Computed values

| formula | system | lab value | method | volume [Å³ per atom] |
|---|---|---|---|---|
| high quartz (SiO2) | under uniaxial strain of +0.5% in the [0001] direction | unstrained SiO2 (P6222): volume = 13.23 Å³/atom (diffraction) | CHGNet 0.3.0 (machine-learned potential) | 14 |